{"compound": "Cu2HgSiS4", "space_group": "Pmn21", "method": "DFT-LDA", "computed maximum gap around the Fermi energy [eV]": 0.393, "computed E_LUMO − E_HOMO [eV]": 0.393}
{"compound": "RaPtBr2Cl4", "space_group": "C2", "method": "DFT (PBEsol)", "volume [Å³/atom]": 28}
{"compound": "Hf-Ir-Al compound HfIrAl5", "space_group": "P4/mmm", "method": "r2SCAN+rVV10", "density of states within about 0.4 eV of the Fermi energy [states/eV per atom]": 0.311}
{"compound": "Mg-Y-Ru compound MgY6Ru5", "space_group": "Immm", "system": "(001) slab, 14.4 Å film", "method": "DFT (r2SCAN)", "E_vac − E_F [eV]": 3.5}
{"compound": "NbW3CN3", "space_group": "Cm", "system": "Bi substituting for W (next to 1 C and 5 N), 1 in 9", "method": "r2SCAN+SOC", "density of states within about 0.4 eV of the Fermi energy [states/eV per atom]": 0.304}
{"compound": "Sc-Pt-Zn compound ScPt5Zn4", "space_group": "P4/mmm", "method": "DFT (PBEsol)", "formation energy from the elements [eV per atom]": -0.7}
{"compound": "β-PtO2", "space_group": "Pnnm", "system": "Al substituting for Pt, 1 in 8", "experimental value": "PtO2 (P-3m1): band gap 1.3 eV (film, optical)", "method": "hybrid DFT (HSE06)", "computed maximum gap around the Fermi energy [eV]": 1.637, "computed E_LUMO − E_HOMO [eV]": 0.000}
{"compound": "SrCaPt8B2", "space_group": "P6/mmm", "method": "HISS+SOC", "density of states within about 0.4 eV of the Fermi energy [states/eV per atom]": 0.311}
{"compound": "ReB2-type tungsten diboride", "space_group": "P63/mmc", "system": "(10-10) slab, 10.1 Å film", "method": "PET-MAD-S 1.6 (machine-learned potential)", "surface energy [J m⁻²]": 3.6}
{"compound": "barium bismuth sulfide Ba4Bi2S", "space_group": "I4/mmm", "method": "DFT-LDA", "harmonic average of the effective mass of holes over crystal directions [m0]": 0.415}
{"compound": "strontium zinc nitride Sr3ZnN", "space_group": "Pm-3m", "system": "neutral nitrogen vacancy (V_N), 35-atom cell", "method": "SOGGA", "density of states within about 0.4 eV of the Fermi energy [states/eV per atom]": 0.796}
{"compound": "iron cobalt germanide FeCo2Ge2", "space_group": "Pmma", "method": "DFT (r2SCAN)", "magnetic moment [μB/atom]": 0.7}
{"compound": "chalcopyrite CdSnAs2", "space_group": "I-42d", "system": "Co substituting for Sn, 1 in 8", "experimental value": "undoped CdSnAs2 (I-42d): band gap 0.26 eV", "method": "HISS", "computed maximum gap around the Fermi energy [eV]": 0.338, "computed E_LUMO − E_HOMO [eV]": 0.000, "total spin magnetic moment of the cell [μ_B]": 1, "largest local magnetic moment (spin contribution) [μ_B]": 2.166}
{"compound": "Ni3In", "space_group": "P63/mmc", "system": "Ca substituting for In, 1 in 6", "method": "DFT (PBEsol)", "substitutional energy [eV]": 1.0}
{"compound": "La2PdAs", "space_group": "Cmcm", "system": "neutral Pd-on-As antisite, 32-atom cell", "method": "DFT (r2SCAN)", "average outward relaxation of the first-neighbor shell around the defect [Å]": 0.004, "largest displacement magnitude among host-lattice atoms [Å]": 0.074}
{"compound": "Fe-Pt compound Fe2Pt", "space_group": "Fd-3m", "system": "cobalt-on-platinum substitution (Co_Pt), 1 in 8", "method": "OFR2", "density of states within about 0.4 eV of the Fermi energy [states/eV per atom]": 0.751, "spin polarisation near the Fermi level [%]": -11.21, "total spin magnetic moment of the cell [μ_B]": 44.75, "largest local magnetic moment (spin contribution) [μ_B]": 2.565}
{"compound": "W-Cr compound WCr2", "system": "(001) film, about 13 Å thick, with Mn for the outermost Cr", "method": "PBEsol+DMFT", "computed bandgap [eV]": 0.0}
{"compound": "ordered Sn0.4Ge0.6", "space_group": "I41", "system": "neutral germanium self-interstitial (Ge_i), 30-atom cell, Sn-rich", "method": "LAK", "remark": "doubtful: it includes the strain energy of another functional's geometry", "formation energy E_f [eV]": 3.8}
{"compound": "iridium mercury oxide Ir2HgO6", "space_group": "P-31m", "system": "neutral oxygen self-interstitial (O_i), 27-atom cell", "method": "DFT-LDA", "density of states within about 0.4 eV of the Fermi energy [states/eV per atom]": 0.739, "total spin magnetic moment of the cell [μ_B]": 0.001, "largest local magnetic moment (spin contribution) [μ_B]": 0.001}
{"compound": "ordered SrMg0.25Zn0.75", "space_group": "Pmm2", "system": "neutral zinc vacancy (V_Zn) (7-fold site), 32-atom cell, from the pure elements", "method": "MACE-MPA-0 (machine-learned potential)", "remark": "doubtful: it relaxed to a cell whose proportions differ from the given one's by over 8%", "formation energy E_f [eV]": 0.7}
{"compound": "Y3ScO6", "space_group": "R-3, rhombohedral", "system": "manganese dopant on an yttrium site, 16.7% Mn doping", "method": "DFT (r2SCAN)", "total spin magnetic moment of the cell [μ_B]": 4, "largest local magnetic moment (spin contribution) [μ_B]": 3.473}
{"compound": "RbKMnF6", "space_group": "F-43m", "method": "DFT (PBEsol)", "formation energy from the elements [eV per atom]": -2.7}
{"compound": "Ti-Ru compound Ti3Ru", "space_group": "Fm-3m", "system": "tungsten-on-titanium substitution (W_Ti) (next to 4 Ru and 4 Ti), 1 in 24", "method": "DFT (r2SCAN)", "lattice parameter along the a axis [Å]": 6.307, "average distance from the dopant site to its 8 nearest neighbors [Å]": 2.708, "relative variation of the volume per atom [%]": -0.306}
{"compound": "HfZr3S6", "space_group": "C2/m", "method": "vdW-DF3-opt1", "density of states within about 0.4 eV of the Fermi energy [states/eV per atom]": 0.410}
{"compound": "NiV2O6", "space_group": "C2/c", "system": "(001) surface, 5.3 Å film", "method": "hybrid DFT (HSE06)", "surface energy [J m⁻²]": 0.6}
{"compound": "tantalum tungsten carbide Ta2W3C5", "space_group": "P-6m2", "system": "neutral tungsten vacancy (V_W) (site 2 of 2), 40-atom cell, from the pure elements", "method": "vdW-DF-cx", "remark": "doubtful: it includes the strain energy of another functional's geometry", "formation energy E_f [eV]": 6.4}
{"compound": "Ca-Ag compound Ca3Ag2", "space_group": "P4/mbm", "method": "DFT-LDA", "remark": "doubtful: it includes the strain energy of another functional's geometry", "formation energy from the elements [eV per atom]": -0.3}
{"compound": "calcium vanadium oxide CaV2O5", "space_group": "P21/m", "system": "hydrogen-on-oxygen substitution (H_O) (next to 3 V), 1 in 20", "method": "r2SCAN+D3(BJ)-ATM", "total spin magnetic moment of the cell [μ_B]": 1, "largest local magnetic moment (spin contribution) [μ_B]": 1.067}
{"compound": "bismuth sulfide", "space_group": "P-1", "system": "neutral bismuth vacancy (V_Bi) (site 3 of 3), 30-atom cell, S-rich", "method": "DFT (PBEsol)", "formation energy E_f [eV]": 1.8}
{"compound": "ordered Cd0.75Hg0.25Se0.25S0.75", "space_group": "Amm2", "method": "PET-OMat-S (machine-learned potential)", "volume [Å³/atom]": 27}
{"compound": "zirconium tantalum silicide Zr2TaSi2", "space_group": "P4/mbm", "method": "DFT (r2SCAN)", "remark": "doubtful: the average over energy may be far from the value at the Fermi level itself, and can even change the other way", "density of states within about 0.4 eV of the Fermi energy [states/eV per atom]": 0.438}
{"compound": "TiRuSi", "space_group": "Pnma", "system": "Nb substituting for Ti, 1 in 8", "method": "MS1", "remark": "doubtful: it includes the strain energy of another functional's geometry", "substitutional energy [eV]": 0.6}